{"formula": "fct PtFe (110) surface", "case": "5.7 Å film", "xc": "PBEsol", "E_surf [J/m^2]": 2.55}
{"formula": "AlLiS2", "sg": "P3m1", "xc": "rev-vdW-DF2", "computed Eg^dir [eV]": 1.516}
{"formula": "AuCoSi2 (010) surface", "sg": "Pmn21", "case": "11.0 Å film", "xc": "PBE", "E_vac − EF [eV]": 4.80}
{"formula": "GaLiCl4", "sg": "C2/m", "case": "sheet, 2 layers", "xc": "PBEsol+D3(BJ)", "CBM depth below vacuum [eV]": 4.76}
{"formula": "Mo (110) surface", "sg": "Im-3m", "case": "20.1 Å film", "xc": "PBE", "E_vac − EF [eV]": 4.54, "measured": "work function 4.95 eV ((110) face)"}
{"formula": "K3P (0001) surface", "sg": "P63/mmc", "case": "15.2 Å film", "xc": "HSE06@PBE", "computed E_gap [eV]": 0.80}
{"formula": "ZnO", "case": "(10-10) film, about 8 Å thick, with Te for the outermost O", "xc": "PBEsol+D3", "E_vac − EF [eV]": 3.58}
{"formula": "SnPbHg2", "sg": "Cmmm", "xc": "PBEsol", "computed E_gap [eV]": 0.00}
{"formula": "rock-salt ZnS", "sg": "Fm-3m", "xc": "PBEsol", "unit-cell parameter a [Å]": 5.017, "crystal density [g/cm3]": 5.126, "nearest-neighbor distance averaged over all atoms [Å]": 2.508, "average distance between S and its 6 nearest neighbours [Å]": 2.508, "measured": "ZnS (phase not stated): density 4 g/cm³ (pigment)"}
{"formula": "hexagonal GaTe", "case": "sheet, 4 layers", "xc": "LDA", "CBM depth below vacuum [eV]": 4.24}
{"formula": "Ti6TaNbSi8", "sg": "Cmmm", "xc": "PBEsol", "density of states N(E) averaged over approximately EF ± 0.4 eV [states/eV per atom]": 0.590, "mixing energy relative to Ti3TaSi4 and Ti3NbSi4 in the Pmmm structure [meV/atom]": -0.018}
{"formula": "CaCl2-type CaBr2", "sg": "Pnnm", "case": "(001) surface, 8.6 Å film", "xc": "HSE06", "CBM depth below vacuum [eV]": 1.99}
{"formula": "Ni3Sn2Sb2", "sg": "C2/m", "case": "(110) surface, 11.3 Å film", "xc": "vdW-DF-cx", "E_vac − EF [eV]": 4.27}
{"formula": "TaFePbSnO6", "sg": "F-43m", "xc": "MACE-MPA-0 (machine-learned potential)", "remark": "not the ground state; doubtful: the cell and its end members may not have kept one structure", "mixing energy relative to Pb2FeTaO6 and Sn2FeTaO6 in the Fm-3m structure [meV/atom]": -0.277}
{"formula": "Ni2GeSi", "sg": "Pmm2", "xc": "PBE", "density of states N(E) averaged over approximately EF ± 0.2 eV [states/eV per atom]": 0.305, "mean carrier speed at the Fermi energy [10⁵ m/s]": 5.863}
{"formula": "SnGe3Si2N8", "sg": "R3m", "xc": "HSE06", "computed widest band gap in the vicinity of the Fermi level [eV]": 3.327, "computed highest occupied to lowest unoccupied eigenvalue gap [eV]": 3.327}
{"formula": "ZrSi2", "sg": "Fddd", "case": "(110) surface, 8.8 Å film", "xc": "PBEsol", "E_vac − EF [eV]": 3.55, "measured": "ZrSi2 (Cmcm): work function 4.1 eV"}
{"formula": "ZnGeBr6", "sg": "R3", "case": "sheet, 2 layers", "xc": "optB86b-vdW", "computed E_gap [eV]": 1.36}
{"formula": "VMoS4", "sg": "P-6m2", "case": "In replacing vanadium, 1 in 4", "xc": "LDA", "density of states N(E) averaged over approximately EF ± 0.4 eV [states/eV per atom]": 0.432, "net μ_spin per cell [μ_B]": 0.051, "largest on-site spin moment [μ_B]": 0.016}
{"formula": "tetragonal perovskite VPbO3", "xc": "r²SCAN", "remark": "doubtful", "computed widest band gap in the vicinity of the Fermi level [eV]": 1.002}
{"formula": "In2SeS (100) surface", "sg": "Pmn21", "case": "4.1 Å film", "xc": "BLYP+D3", "ionisation energy [eV]": 5.19}
{"formula": "alpha-cristobalite GeO2", "sg": "P41212", "xc": "PBE", "unit-cell parameter a [Å]": 5.094, "lattice constant c [Å]": 7.298, "crystal density [g/cm3]": 3.670, "nearest-neighbor distance averaged over all atoms [Å]": 1.766, "shortest interatomic contact [Å]": 1.766, "measured": "a = 4.99, c = 7.06 Å (α-cristobalite type); GeO2 (rutile, P42/mnm): density 6.28 g/cm³ (298 K)"}
{"formula": "SnZrS4 (110) surface", "sg": "Imma", "case": "5.1 Å film", "xc": "PBEsol", "CBM depth below vacuum [eV]": 4.91}
{"formula": "CdMg5Se4S2", "sg": "Cm", "xc": "HSE06@PBE", "computed E_gap [eV]": 3.40}